DFT results

We ran r2SCAN meta-GGA on PdCs<sub>2</sub>H<sub>6</sub> (space group Fm-3m) (remark: without LO-TO splitting) and found that its highest optical phonon frequency at Γ is 1961 1/cm.
We ran SevenNet-l3i5 (machine-learned potential) on Zr<sub>2</sub>As (space group I4/mmm) (pressure: 4 GPa) (remark: without LO-TO splitting) and found that its highest optical phonon frequency at Γ is 259 1/cm.
We ran r2SCAN meta-GGA on Ca<sub>4</sub>TeSe<sub>3</sub> (space group R-3m) (remark: without LO-TO splitting) and found that its highest optical phonon frequency at Γ is 252 1/cm.
We ran DFT (PBEsol) on SnPbAg<sub>2</sub>S<sub>2</sub>Se<sub>2</sub> (space group C2) (remark: without LO-TO splitting) and found that its highest optical phonon frequency at Γ is 331 1/cm.
We ran DFT (PBEsol) on Th3P4 (space group R-3m) (remark: without LO-TO splitting) and found that its highest optical phonon frequency at Γ is 297 1/cm.
When TiWMoSi6 (space group Fmm2) is calculated with DFT (PBEsol) (remark: without LO-TO splitting), the highest optical phonon frequency at Γ is 402 1/cm.
We ran DFT (PBEsol) on Sc<sub>7</sub>YSr<sub>4</sub>O<sub>16</sub> (space group Pm) (remark: without LO-TO splitting) and found that its highest optical phonon frequency at Γ is 642 1/cm.
When LuTaS4 (space group C2/c) (+1.5% uniaxial strain along [001]) is calculated with PET-MAD-S 1.6 (machine-learned potential) (remark: without LO-TO splitting), the highest optical phonon frequency at Γ is 437 1/cm.
When B<sub>5</sub>N<sub>4</sub>P (space group Imm2) is calculated with DFT (PBEsol) (remark: without LO-TO splitting), the highest optical phonon frequency at Γ is 1116 1/cm.
When TiHf<sub>4</sub>Sc (space group Amm2) ((100) plane strained biaxially by +1.2%) is calculated with r2SCAN meta-GGA (remark: without LO-TO splitting), the highest optical phonon frequency at Γ is 224 1/cm.
We ran r2SCAN meta-GGA on Ag<sub>2</sub>BaAs<sub>4</sub> (space group Fddd) (in the unit cell of BaAg<sub>2</sub>P<sub>4</sub>) (remark: without LO-TO splitting) and found that its highest optical phonon frequency at Γ is 247 1/cm.
When ZnCaO<sub>2</sub> (space group P4/mmm) is calculated with MACE-MPA-0 (machine-learned potential) (remark: without LO-TO splitting), the highest optical phonon frequency at Γ is 541 1/cm.
We ran PET-OMat-S (machine-learned potential) on MoV<sub>2</sub> (space group Fmmm) (remark: without LO-TO splitting) and found that its highest optical phonon frequency at Γ is 241 1/cm.
We ran EAM (force field) on NiFe<sub>3</sub>Zr<sub>8</sub> (space group P422) (remark: doubtful: it relaxed to a cell whose proportions differ from the given one's by over 8%; without LO-TO splitting) and found that its highest optical phonon frequency at Γ is 268 1/cm.
We ran HSE06 hybrid DFT on Sr<sub>4</sub>GeSe<sub>5</sub> (space group I4) (remark: without LO-TO splitting) and found that its highest optical phonon frequency at Γ is 194 1/cm.
When CsI3 (space group R-3m) is calculated with r2SCAN meta-GGA (remark: without LO-TO splitting), the highest optical phonon frequency at Γ is 128 1/cm. In experiments on CsI3 (Pnma), the highest zone-centre phonon is 149 cm⁻¹ (far-IR spectroscopy).